Simulation summary

Q: What does the learned potential PET-OMATPES, at its own relaxed structure and not DFT's give for Bi2FeO2I2F2 [I4/mmm]?
A: The volume in a learned potential, at its own relaxed structure is 21.67 Å³ per atom, the formation energy in a learned potential, at its own relaxed structures is -1.430 eV per atom and the energy above rivals in a learned potential, at its own relaxed structures is 97 meV per atom.

Q: What does the learned potential PET-MAD, at its own relaxed structure and not DFT's give for CaRuRhZn3 [P6/mmm]?
A: The volume in a learned potential, at its own relaxed structure is 16.70 Å³ per atom, the formation energy in a learned potential, at its own relaxed structures is -0.306 eV per atom and the energy above rivals in a learned potential, at its own relaxed structures is 65 meV per atom.

Task: estimate the the learned potential PET-MAD, at its own relaxed structure and not DFT's result for WOs3SiB [P-62m].
Answer: volume in a learned potential, at its own relaxed structure 12.54 Å³ per atom, formation energy in a learned potential, at its own relaxed structures -0.175 eV per atom and energy above rivals in a learned potential, at its own relaxed structures 78 meV per atom

Task: estimate the the learned potential PET-OMATPES, at its own relaxed structure and not DFT's result for TlMn2F6 [R3].
Answer: volume in a learned potential, at its own relaxed structure 15.05 Å³ per atom, formation energy in a learned potential, at its own relaxed structures -2.663 eV per atom and energy above rivals in a learned potential, at its own relaxed structures 67 meV per atom

Task: estimate the the learned potential PET-OMATPES, at its own relaxed structure and not DFT's result for U6C5As3 [C2/m].
Answer: volume in a learned potential, at its own relaxed structure 18.28 Å³ per atom, formation energy in a learned potential, at its own relaxed structures -0.636 eV per atom and energy above rivals in a learned potential, at its own relaxed structures 32 meV per atom

Task: estimate the the learned potential PET-OMATPES, at its own relaxed structure and not DFT's result for Mn2MoF7 [P1].
Answer: volume in a learned potential, at its own relaxed structure 15.14 Å³ per atom, formation energy in a learned potential, at its own relaxed structures -2.714 eV per atom and energy above rivals in a learned potential, at its own relaxed structures 78 meV per atom

Task: estimate the the learned potential PET-MAD, at its own relaxed structure and not DFT's result for LaRu2Be2Ge [Cmcm].
Answer: volume in a learned potential, at its own relaxed structure 15.97 Å³ per atom, formation energy in a learned potential, at its own relaxed structures -0.430 eV per atom and energy above rivals in a learned potential, at its own relaxed structures 120 meV per atom

Task: estimate the the learned potential PET-MAD, at its own relaxed structure and not DFT's result for CsCaRh4Ge4 [P4/mmm].
Answer: volume in a learned potential, at its own relaxed structure 21.71 Å³ per atom, formation energy in a learned potential, at its own relaxed structures -0.711 eV per atom and energy above rivals in a learned potential, at its own relaxed structures -13 meV per atom

Q: What does the learned potential PET-OMATPES, at its own relaxed structure and not DFT's give for Na2NiAuO4 [P2/m]?
A: The volume in a learned potential, at its own relaxed structure is 11.64 Å³ per atom, the formation energy in a learned potential, at its own relaxed structures is -1.059 eV per atom and the energy above rivals in a learned potential, at its own relaxed structures is 93 meV per atom.

Task: estimate the the learned potential PET-MAD, at its own relaxed structure and not DFT's result for Y3NCl6 [P-1].
Answer: volume in a learned potential, at its own relaxed structure 24.67 Å³ per atom, formation energy in a learned potential, at its own relaxed structures -2.516 eV per atom and energy above rivals in a learned potential, at its own relaxed structures 20 meV per atom

Q: What does the learned potential PET-OMATPES, at its own relaxed structure and not DFT's give for Li2Co2P3O11 [P1]?
A: The volume in a learned potential, at its own relaxed structure is 11.12 Å³ per atom, the formation energy in a learned potential, at its own relaxed structures is -2.130 eV per atom and the energy above rivals in a learned potential, at its own relaxed structures is 39 meV per atom.

Task: estimate the the learned potential PET-OMATPES, at its own relaxed structure and not DFT's result for Eu2Ge2O7 [C2/m].
Answer: volume in a learned potential, at its own relaxed structure 14.75 Å³ per atom, formation energy in a learned potential, at its own relaxed structures -2.490 eV per atom and energy above rivals in a learned potential, at its own relaxed structures 44 meV per atom

Q: What does the learned potential PET-MAD, at its own relaxed structure and not DFT's give for RbCu2C3N3 [Cm]?
A: The volume in a learned potential, at its own relaxed structure is 19.70 Å³ per atom, the formation energy in a learned potential, at its own relaxed structures is 0.073 eV per atom and the energy above rivals in a learned potential, at its own relaxed structures is 238 meV per atom.

Task: estimate the the learned potential PET-OMATPES, at its own relaxed structure and not DFT's result for CaFeO2Br [P4mm].
Answer: volume in a learned potential, at its own relaxed structure 17.27 Å³ per atom, formation energy in a learned potential, at its own relaxed structures -2.043 eV per atom and energy above rivals in a learned potential, at its own relaxed structures 127 meV per atom

Measurements on BiBO3 (P21/c) find a volume of 13.07 Å³/atom (diffraction).
Q: What does the learned potential PET-MAD, at its own relaxed structure and not DFT's give for bismuth orthoborate (BiBO3) [R-3]?
A: The volume in a learned potential, at its own relaxed structure is 12.61 Å³ per atom, the formation energy in a learned potential, at its own relaxed structures is -1.855 eV per atom and the energy above rivals in a learned potential, at its own relaxed structures is 141 meV per atom.

Q: What does the learned potential PET-MAD, at its own relaxed structure and not DFT's give for La3Pt4In4 [Pbam]?
A: The volume in a learned potential, at its own relaxed structure is 24.49 Å³ per atom, the formation energy in a learned potential, at its own relaxed structures is -0.957 eV per atom and the energy above rivals in a learned potential, at its own relaxed structures is 71 meV per atom.

Task: estimate the the learned potential PET-OMATPES, at its own relaxed structure and not DFT's result for BiMnF8 [C2].
Answer: volume in a learned potential, at its own relaxed structure 13.76 Å³ per atom, formation energy in a learned potential, at its own relaxed structures -2.317 eV per atom and energy above rivals in a learned potential, at its own relaxed structures 63 meV per atom

Task: estimate the the learned potential PET-OMATPES, at its own relaxed structure and not DFT's result for LiCr2F6 [Pmmm].
Answer: volume in a learned potential, at its own relaxed structure 13.03 Å³ per atom, formation energy in a learned potential, at its own relaxed structures -2.976 eV per atom and energy above rivals in a learned potential, at its own relaxed structures 86 meV per atom

Task: estimate the the learned potential PET-MAD, at its own relaxed structure and not DFT's result for KTaS3 [Cmc21].
Answer: volume in a learned potential, at its own relaxed structure 27.43 Å³ per atom, formation energy in a learned potential, at its own relaxed structures -1.311 eV per atom and energy above rivals in a learned potential, at its own relaxed structures -15 meV per atom

Task: estimate the the learned potential PET-MAD, at its own relaxed structure and not DFT's result for RhZnGe [P4/nmm].
Answer: volume in a learned potential, at its own relaxed structure 15.50 Å³ per atom, formation energy in a learned potential, at its own relaxed structures -0.418 eV per atom and energy above rivals in a learned potential, at its own relaxed structures 14 meV per atom

Q: What does the learned potential PET-MAD, at its own relaxed structure and not DFT's give for K2CuAuS4 [Amm2]?
A: The volume in a learned potential, at its own relaxed structure is 30.31 Å³ per atom, the formation energy in a learned potential, at its own relaxed structures is -0.645 eV per atom and the energy above rivals in a learned potential, at its own relaxed structures is 83 meV per atom.

Q: What does the learned potential PET-MAD, at its own relaxed structure and not DFT's give for RbAlSi3O8 [P1]?
A: The volume in a learned potential, at its own relaxed structure is 16.26 Å³ per atom, the formation energy in a learned potential, at its own relaxed structures is -3.009 eV per atom and the energy above rivals in a learned potential, at its own relaxed structures is 40 meV per atom.

Task: estimate the the learned potential PET-MAD, at its own relaxed structure and not DFT's result for AcSnSbP [P4/nmm].
Answer: volume in a learned potential, at its own relaxed structure 32.29 Å³ per atom, formation energy in a learned potential, at its own relaxed structures -0.732 eV per atom and energy above rivals in a learned potential, at its own relaxed structures 129 meV per atom

Q: What does the learned potential PET-OMATPES, at its own relaxed structure and not DFT's give for SrCrO2F [P42/mnm]?
A: The volume in a learned potential, at its own relaxed structure is 11.94 Å³ per atom, the formation energy in a learned potential, at its own relaxed structures is -3.007 eV per atom and the energy above rivals in a learned potential, at its own relaxed structures is 145 meV per atom.

Task: estimate the the learned potential PET-MAD, at its own relaxed structure and not DFT's result for Pt6Al7Si2 [R-3].
Answer: volume in a learned potential, at its own relaxed structure 15.79 Å³ per atom, formation energy in a learned potential, at its own relaxed structures -0.924 eV per atom and energy above rivals in a learned potential, at its own relaxed structures 50 meV per atom

Q: What does the learned potential PET-MAD, at its own relaxed structure and not DFT's give for CsInZrSe3 [Cmcm]?
A: The volume in a learned potential, at its own relaxed structure is 35.08 Å³ per atom, the formation energy in a learned potential, at its own relaxed structures is -1.280 eV per atom and the energy above rivals in a learned potential, at its own relaxed structures is 80 meV per atom.

Task: estimate the the learned potential PET-OMATPES, at its own relaxed structure and not DFT's result for U5CAs3 [P63/mcm].
Answer: volume in a learned potential, at its own relaxed structure 21.49 Å³ per atom, formation energy in a learned potential, at its own relaxed structures -0.760 eV per atom and energy above rivals in a learned potential, at its own relaxed structures 102 meV per atom

Task: estimate the the learned potential PET-OMat, at its own relaxed structure and not DFT's result for Tm5CuPb2 [I4/mcm].
Answer: volume in a learned potential, at its own relaxed structure 26.62 Å³ per atom, formation energy in a learned potential, at its own relaxed structures -0.356 eV per atom and energy above rivals in a learned potential, at its own relaxed structures 51 meV per atom

Task: estimate the the learned potential PET-MAD, at its own relaxed structure and not DFT's result for Nb2I7Br [Cc].
Answer: volume in a learned potential, at its own relaxed structure 36.75 Å³ per atom, formation energy in a learned potential, at its own relaxed structures -0.598 eV per atom and energy above rivals in a learned potential, at its own relaxed structures 50 meV per atom

Q: What does the learned potential PET-MAD, at its own relaxed structure and not DFT's give for LaCuMgTe3 [Cmcm]?
A: The volume in a learned potential, at its own relaxed structure is 27.16 Å³ per atom, the formation energy in a learned potential, at its own relaxed structures is -1.134 eV per atom and the energy above rivals in a learned potential, at its own relaxed structures is 58 meV per atom.

Q: What does the learned potential PET-MAD, at its own relaxed structure and not DFT's give for ThAuGa [F-43m]?
A: The volume in a learned potential, at its own relaxed structure is 25.11 Å³ per atom, the formation energy in a learned potential, at its own relaxed structures is -0.708 eV per atom and the energy above rivals in a learned potential, at its own relaxed structures is 113 meV per atom.

Q: What does the learned potential PET-OMATPES, at its own relaxed structure and not DFT's give for Lu2VO5 [C2/m]?
A: The volume in a learned potential, at its own relaxed structure is 11.86 Å³ per atom, the formation energy in a learned potential, at its own relaxed structures is -3.527 eV per atom and the energy above rivals in a learned potential, at its own relaxed structures is -7 meV per atom.